Calculated properties

## ScSF (Cmcm)
DFT (r2SCAN) results
E_form: -3.1 eV per atom

## Ga₃PtSr₂ (P-6m2)
DFT (r2SCAN) results
E_form: -0.7 eV per atom

## Sn₂InSb (I-42d)
r2SCAN+rVV10 results
E_form: 0.0 eV per atom

## TaZr₂Te₆ (C2/m)
DFT (r2SCAN) results
E_form: -0.8 eV per atom

## Zr₄O (R-3)
r2SCAN+rVV10 results
E_form: -1.2 eV per atom

## Ag₂Mg₂Li (I4/mmm)
DFT (r2SCAN) results
E_form: -0.2 eV per atom

## pyrite-type PdSb₂
r2SCAN+rVV10 results
E_form: -0.4 eV per atom

## Hf₃As₄ (I-43d)
r2SCAN+rVV10 results
E_form: -0.9 eV per atom

## CeB₂C₂ (P4/mbm)
DFT (r2SCAN) results
E_form: -0.5 eV per atom

## Sn₂Pd₅Mn₃ (R-3m)
r2SCAN+rVV10 results
E_form: -0.5 eV per atom

## B1 TaC, nonmagnetic calculation
DFT (r2SCAN) results
E_form: -0.7 eV per atom
observed: TaC (NaCl type, Fm-3m): formation enthalpy -34.2 kcal/mol (298 K)

## chalcopyrite MgSiAs₂ (I-42d)
DFT (r2SCAN) results
E_form: -0.4 eV per atom

## Cu₂C₅NH₁₂Br₃ (P-1)
r2SCAN+rVV10 results
E_form: -0.3 eV per atom

## Ca₂Ge₃O₈ (C2/m)
DFT (PBEsol) results
E_form: -2.3 eV per atom

## 1T-RhTe2 (P-3m1)
rev-vdW-DF2 results
E_form: -0.4 eV per atom

## In₃AuMg₆ (P2₁/m)
DFT (r2SCAN) results
E_form: -0.2 eV per atom

## AlGeTe₃ (P-31m)
DFT (r2SCAN) results
E_form: -0.3 eV per atom

## DyNdTe₂ (R-3m)
r2SCAN+rVV10 results
E_form: -1.6 eV per atom

## tetragonal Ru₂Ge₃
DFT (r2SCAN) results
E_form: -0.3 eV per atom

## cubic CeBaO₃
r2SCAN+rVV10 results
E_form: -3.4 eV per atom
observed: CeBaO3 (Pnma): formation enthalpy -1690 kJ/mol (298.15 K, solution calorimetry in HCl + KI)

## cubic BaTiO3 (Pm-3m)
r2SCAN+rVV10 results
E_form: -3.5 eV per atom
observed: BaTiO3 (tetragonal, P4mm): formation enthalpy -1641 kJ/mol

## GdMnGe (P4/nmm)
DFT (r2SCAN) results
E_form: -0.7 eV per atom

## AuGeTe (Pmn2₁)
r2SCAN+rVV10 results
E_form: 0.0 eV per atom

## TiIn₇As₈S₃₂ (I-4)
r2SCAN+rVV10 results
E_form: -0.3 eV per atom